Computed values

Calculations on mitrofanovite Pt3Te4 with r2SCAN+D3(BJ) yield an a of 3.994 Å and a c lattice constant of 35.78 Å. Measurements on Pt3Te4 (R-3m) find a = 3.987, c = 35.361 Å (powder X-ray diffraction).

Calculations on Ta substituting for Fe in FePt3 (P4/mmm) (1 in 8) with GGA-PBEsol yield an a of 3.877 Å, a c lattice constant of 3.849 Å, an average of the 12 shortest interatomic distances from the doping site of 2.742 Å and a relative change in volume per atom of 1.080 %.

Calculations on AgFe11Ge4 (P-43m) with r2SCAN meta-GGA yield an a of 5.844 Å.

Calculations on an Y atom occupying a La lattice site (18-fold site) in BCo4La (P6/mmm) (site fraction 1/6) with GGA-PBEsol yield an a of 5.031 Å, a c lattice constant of 6.749 Å, an average of the 18 shortest interatomic distances from the doping site of 2.866 Å and a relative change in volume per atom of -0.816 %.

Calculations on Ba5LiNb4O15 (R-3m) with r2SCAN meta-GGA yield an a of 5.803 Å and a c lattice constant of 35.75 Å. In the lab, it shows a = 5.801, c = 35.675 Å (298 K, diffraction).

Calculations on Ta14WMo (P4/mmm) with r2SCAN meta-GGA yield an a of 6.568 Å and a c lattice constant of 6.574 Å.

With r2SCAN meta-GGA, we obtain for an As atom occupying a P lattice site in Ag3PO4 (silver(I) phosphate) (R3c) (site fraction 1/8) an a of 8.529 Å, a c lattice constant of 10.48 Å, an average of the 4 shortest interatomic distances from the doping site of 1.701 Å and a relative change in volume per atom of 0.677 %.

Calculations on Ge3Si3C2 (Pmm2) with r2SCAN meta-GGA yield an a of 3.522 Å, a lattice parameter b of 3.563 Å, a c lattice constant of 10.10 Å, a volumetric mass density of 4.273 g cm⁻³, a mean nearest-neighbour (NN) spacing of 2.136 Å and a mean separation ⟨d⟩ between germanium and its 4 closest neighbors of 2.194 Å.

Calculations on ZrIr6Al5 (Cmmm) with r2SCAN meta-GGA yield an a of 4.182 Å, a lattice parameter b of 12.57 Å, a c lattice constant of 6.525 Å, a volumetric mass density of 13.36 g cm⁻³, a mean nearest-neighbour (NN) spacing of 2.606 Å and a shortest nearest-neighbor distance of 2.586 Å.

With r2SCAN meta-GGA, we obtain for As2Cu2Hf (P-3m1) an a of 3.924 Å and a c lattice constant of 6.350 Å.

With r2SCAN meta-GGA, we obtain for Ba2VO4 (P21/c) an a of 6.124 Å, a lattice parameter b of 7.689 Å, a c lattice constant of 11.64 Å and a lattice angle β of the conventional cell of 118.0 °. Measurements on Ba2VO4 (P21/c) find a = 6.019 Å (powder, Guinier XRD, on the paper's own axes).

Calculations on Fe6NiPt (P4/mmm) with r2SCAN meta-GGA yield an a of 4.038 Å, a c lattice constant of 6.032 Å, a volumetric mass density of 9.943 g cm⁻³, a mean nearest-neighbour (NN) spacing of 2.501 Å and a mean separation ⟨d⟩ between nickel and its 8 closest neighbors of 2.482 Å.